Simulation summary

Within DFT (r2SCAN), AsInO4 [#65] is found to have a density of 6.364 g/cm³, a mean distance to the nearest neighbour of 1.877 Å, a lattice constant a of 6.434 Å, a lattice constant b of 6.820 Å, a lattice constant c of 3.018 Å and a mean distance from the In site to its 6 nearest neighbours of 2.129 Å. BNbO4 [#216] was studied in hybrid DFT (HSE06), where its density equals 2.571 g/cm³, its mean distance to the nearest neighbour equals 1.518 Å, its lattice constant a equals 7.567 Å and its mean distance from the B site to its 4 nearest neighbours equals 1.457 Å. Measurements on BNbO4 (zircon type, I41/amd) find a density of 5.27 g/cm³ (X-ray density). CuGe2MnSc [#119] was studied in DFT (PBEsol), where its density equals 6.604 g/cm³, its mean distance to the nearest neighbour equals 2.509 Å, its lattice constant a equals 3.833 Å, its lattice constant c equals 10.57 Å and its mean distance from the Sc site to its 16 nearest neighbours equals 3.115 Å. Within DFT (r2SCAN), PbS2 [#60] is found to have a density of 5.535 g/cm³, a mean distance to the nearest neighbour of 2.378 Å, a lattice constant a of 5.053 Å, a lattice constant b of 8.129 Å, a lattice constant c of 7.926 Å and a mean distance from S to its 3 nearest neighbours of 2.680 Å. Mg2STe [#160] was studied in DFT (r2SCAN), where its density equals 3.102 g/cm³, its mean distance to the nearest neighbour equals 2.562 Å, its lattice constant a equals 4.275 Å, its lattice constant c equals 42.27 Å and its mean distance from the Mg site to its 4 nearest neighbours equals 2.633 Å. LaY3O4F4 [I4mm] was studied in DFT (r2SCAN), where its density equals 5.379 g/cm³, its mean distance to the nearest neighbour equals 2.340 Å, its lattice constant a equals 5.511 Å, its lattice constant c equals 11.09 Å, its mean distance from Y to its 8 nearest neighbours equals 2.378 Å and its mean distance from La to its 8 nearest neighbours equals 2.460 Å. AsBa2Ge2PRu4 [#38] was studied in DFT (r2SCAN), where its density equals 7.384 g/cm³, its mean distance to the nearest neighbour equals 2.559 Å, its lattice constant a equals 5.992 Å, its lattice constant b equals 5.987 Å, its lattice constant c equals 11.66 Å and its mean distance from Ba to its 22 nearest neighbours equals 3.719 Å. Ga3InS4 [#6] was studied in DFT (PBEsol), where its density equals 4.524 g/cm³, its lattice constant b equals 3.703 Å, its β of the conventional cell equals 91.06 ° and its mean distance from In to its 4 nearest neighbours equals 2.551 Å. In3Ga3AlSb7 [R3m] was studied in DFT (r2SCAN), where its density equals 5.374 g/cm³, its mean distance to the nearest neighbour equals 2.697 Å, its lattice constant a equals 4.469 Å, its lattice constant c equals 76.78 Å and its mean distance from the Sb site to its 4 nearest neighbours equals 2.740 Å. C2CuGaNb4 [#187] was studied in DFT (r2SCAN), where its density equals 7.737 g/cm³, its mean distance to the nearest neighbour equals 2.328 Å, its lattice constant a equals 3.145 Å, its lattice constant c equals 13.26 Å and its mean distance from the Nb site to its 3 nearest neighbours equals 2.183 Å. RuTaTiW [#216] was studied in DFT (PBEsol), where its density equals 13.96 g/cm³, its mean distance to the nearest neighbour equals 2.707 Å, its lattice constant a equals 6.253 Å and its mean distance from the Ti site to its 8 nearest neighbours equals 2.707 Å. Al3Y2Zn [#194] was studied in DFT (r2SCAN), where its density equals 4.518 g/cm³, its mean distance to the nearest neighbour equals 2.893 Å, its lattice constant a equals 5.552 Å, its lattice constant c equals 8.926 Å and its mean distance from the Y site to its 16 nearest neighbours equals 3.273 Å. SiSn2Ti6 [#189] was studied in DFT (r2SCAN), where its density equals 5.704 g/cm³, its mean distance to the nearest neighbour equals 2.638 Å, its lattice constant a equals 7.178 Å, its lattice constant c equals 3.606 Å and its mean distance from the Si site to its 9 nearest neighbours equals 2.572 Å. AuTi2 [#139] was studied in DFT (r2SCAN), where its density equals 9.538 g/cm³, its mean distance to the nearest neighbour equals 2.824 Å, its lattice constant a equals 3.020 Å, its lattice constant c equals 11.17 Å and its mean distance from the Au site to its 12 nearest neighbours equals 2.902 Å. Within DFT (r2SCAN), FeV5 [#123] is found to have a density of 6.830 g/cm³, a mean distance to the nearest neighbour of 2.528 Å, a lattice constant a of 2.914 Å, a lattice constant c of 8.889 Å and a mean distance from the V site to its first shell of neighbours of 2.689 Å. FeCoNiZnN [Pmmm] was studied in DFT (r2SCAN), where its density equals 7.896 g/cm³, its mean distance to the nearest neighbour equals 2.031 Å, its mean distance from Fe to its 2 nearest neighbours equals 1.880 Å and its mean distance from Co to its 2 nearest neighbours equals 1.866 Å. Ca2LaO6Ta [#148] was studied in DFT (r2SCAN), where its density equals 5.698 g/cm³, its mean distance to the nearest neighbour equals 2.105 Å, its lattice constant a equals 5.926 Å, its lattice constant c equals 14.26 Å and its mean distance from the La site to its 6 nearest neighbours equals 2.406 Å. AlGa5N2Sb4 [#156] was studied in DFT (r2SCAN), where its density equals 5.380 g/cm³, its mean distance to the nearest neighbour equals 2.325 Å, its lattice constant a equals 4.015 Å, its lattice constant c equals 19.69 Å and its mean distance from the N site to its 4 nearest neighbours equals 2.250 Å. Al5Ni [#123] was studied in DFT (r2SCAN), where its density equals 3.697 g/cm³, its mean distance to the nearest neighbour equals 2.639 Å, its lattice constant a equals 2.793 Å, its lattice constant c equals 11.14 Å and its mean distance from the Al site to its first shell of neighbours equals 2.782 Å. Within r2SCAN+rVV10, GeSSb4Te6 [#164] is found to have a density of 6.166 g/cm³, a mean distance to the nearest neighbour of 2.964 Å, a lattice constant a of 4.217 Å, a lattice constant c of 23.74 Å and a mean distance from the Sb site to its 6 nearest neighbours of 3.015 Å. Within DFT (PBEsol), K7NaSe4 [#215] is found to have a density of 2.386 g/cm³, a mean distance to the nearest neighbour of 3.231 Å, a lattice constant a of 7.526 Å, a mean distance from Na to its 4 nearest neighbours of 3.174 Å and a mean distance from K to its 4 nearest neighbours of 3.272 Å. GeVZr [#129] was studied in DFT (r2SCAN), where its density equals 7.057 g/cm³, its mean distance to the nearest neighbour equals 2.645 Å, its lattice constant a equals 3.714 Å, its lattice constant c equals 7.329 Å and its mean distance from the Ge site to its 9 nearest neighbours equals 2.696 Å. GeRh2Zn [#123] was studied in DFT (r2SCAN), where its density equals 10.52 g/cm³, its mean distance to the nearest neighbour equals 2.585 Å, its lattice constant a equals 3.004 Å, its lattice constant c equals 6.014 Å and its mean distance from the Ge site to its 8 nearest neighbours equals 2.568 Å. Within DFT (r2SCAN), AlP3SiSr [#4] is found to have a density of 2.788 g/cm³, a mean distance to the nearest neighbour of 2.386 Å, a lattice constant a of 7.020 Å, a lattice constant b of 6.299 Å, a lattice constant c of 7.219 Å and a β of the conventional cell of 118.5 °. Within hybrid DFT (HSE06), CdCu2I4 [#121] is found to have a density of 5.154 g/cm³, a mean distance to the nearest neighbour of 2.675 Å, a lattice constant a of 6.193 Å, a lattice constant c of 12.55 Å and a mean distance from the Cd site to its 4 nearest neighbours of 2.817 Å. HfMo2P4Ta [#25] was studied in DFT (r2SCAN), where its density equals 8.986 g/cm³, its mean distance to the nearest neighbour equals 2.493 Å, its lattice constant a equals 3.312 Å, its lattice constant b equals 6.555 Å, its lattice constant c equals 5.746 Å and its mean distance from the Hf site to its 6 nearest neighbours equals 2.558 Å. AlSc2Si2 [#71] was studied in DFT (r2SCAN), where its density equals 3.285 g/cm³, its mean distance to the nearest neighbour equals 2.576 Å, its lattice constant a equals 3.930 Å, its lattice constant b equals 5.518 Å, its lattice constant c equals 8.067 Å and its mean distance from the Sc site to its 15 nearest neighbours equals 3.120 Å. SrCuSn [P63/mmc] was studied in DFT (r2SCAN), where its density equals 5.483 g/cm³, its mean distance to the nearest neighbour equals 2.875 Å, its lattice constant a equals 4.428 Å, its lattice constant c equals 9.625 Å and its mean distance from the Sn site to its 3 nearest neighbours equals 2.557 Å. BrCl2K [#194] was studied in DFT (r2SCAN), where its density equals 1.961 g/cm³, its mean distance to the nearest neighbour equals 2.600 Å, its lattice constant a equals 5.016 Å, its lattice constant c equals 14.76 Å and its mean distance from the K site to its 6 nearest neighbours equals 3.165 Å. Within DFT (PBEsol), epsilon-NTi2 [#136] is found to have a density of 5.049 g/cm³, a mean distance to the nearest neighbour of 2.058 Å, a lattice constant a of 4.903 Å, a lattice constant c of 3.003 Å and a mean distance from the Ti site to its 3 nearest neighbours of 2.058 Å. Experiment gives it a density of 4.91 g/cm³ (X-ray density) and a = 4.945, c = 3.034 Å (database). Within DFT (r2SCAN), Au2Cl2CsI [#11] is found to have a density of 6.288 g/cm³, a mean distance to the nearest neighbour of 2.789 Å, a lattice constant a of 7.693 Å, a lattice constant b of 5.633 Å, a lattice constant c of 9.346 Å and a β of the conventional cell of 109.1 °. Within DFT (r2SCAN), Fe2O7P2 [#12] is found to have a density of 3.931 g/cm³, a mean distance to the nearest neighbour of 1.620 Å, a lattice constant a of 6.527 Å, a lattice constant b of 8.021 Å, a lattice constant c of 4.700 Å and a β of the conventional cell of 101.2 °.